Simulation summary

Within PBEsol, BaK2O4Sn in C2/m (+3.6% biaxial strain in the (100) plane) is found to have a theoretical minimum direct band gap of 1.597 eV.
Within HSE06@PBE, ordered In0.25Ga0.75Te0.5Se0.5 in P3m1 is found to have a theoretical minimum direct band gap of 0.863 eV.
Within B3LYP, BN in F-43m (+3% biaxial strain in the (111) plane) is found to have a theoretical minimum direct band gap of 10.34 eV. Experimentally, BN (hexagonal (h-BN), P63/mmc) has a smallest direct gap of 6.45 eV (film, doped, 300 K, photocurrent excitation spectroscopy).
Within PBE, MnPS3 in C2/m (+1.8% shear strain between [010] and [100]) is found to have a theoretical minimum direct band gap of 1.182 eV. Experiment gives unstrained MnPS3 (monoclinic, C2/m) an optical gap of 3.0 eV.
Within PBE0@PBE, SiO2 in P6222 is found to have a theoretical minimum direct band gap of 8.488 eV. As measured, SiO2 (P42/mnm) has an optical gap of 8.75 eV (single crystal, 290 K, optical absorption threshold).
Within GW (G0W0@PBEsol), ordered Mg0.5Zn0.5O in P3m1 (-2.25% biaxial strain in the (0001) plane, other dimensions held) is found to have a theoretical minimum direct band gap of 3.771 eV. In experiments on Mg0.5Zn0.5O (alloy, P63mc), the band gap is 4.5 eV (film).
ordered Cd0.75Zn0.25S0.5Se0.5 in Pm (+2.4% biaxial strain in the (001) plane, other dimensions held) was studied in HSE06@PBE, where its theoretical minimum direct band gap equals 1.651 eV.
Within r²SCAN, Al2LuO6Sc in Pmma (at 4 GPa) is found to have a theoretical minimum direct band gap of 4.273 eV.
ordered Sn0.5Ge0.5Se0.25Te0.75 in Pm (-2.25% uniaxial strain along [100]) was studied in PBE+D2 (remark: doubtful: the gap is so narrow that the bands may be crossed or inverted), where its theoretical minimum direct band gap equals 0.327 eV.
Within GW (G0W0@PBE), rock-salt SrTe (-1.2% uniaxial strain along [001]) is found to have a theoretical minimum direct band gap of 3.681 eV. When unstrained SrTe (Fm-3m) is measured, the smallest direct gap is 3.6 eV (optical spectroscopy).
Within TASK, AlB3N4 in P-6m2 (at 4 GPa) is found to have a theoretical minimum direct band gap of 3.411 eV.
MoSTe in R3m (-0.8% biaxial strain in the (0001) plane) was studied in rev-vdW-DF2, where its theoretical minimum direct band gap equals 1.264 eV.